Compound & Space group & System & experiment & Method & Result \\
\hline
GdSiO & No. 12 & uniaxial [11-20] strain of +1% & - & HSE06 & calculated band gap 1.00 eV \\
CdIn$_2$SnO$_6$ & No. 146 & uniaxial [1-100] strain of -1.5% & - & RS-DDH & calculated smallest direct gap 3.113 eV \\
Li$_4$MgZn$_3$As$_4$ & No. 215 & - & - & r2SCAN & density 4.265 g/cm³; mean distance to the nearest neighbour 2.573 Å; lattice constant a 5.975 Å; mean distance from Mg to its 4 nearest neighbours 2.630 Å; mean distance from Zn to its 4 nearest neighbours 2.574 Å \\
SrAl2O4 & Pnma & on the lattice of CaAl2O4 & unstrained SrAl2O4 (P21): optical gap 6.5 eV (onset of fundamental absorption in VUV spectra) & PBEsol & calculated smallest direct gap 4.545 eV \\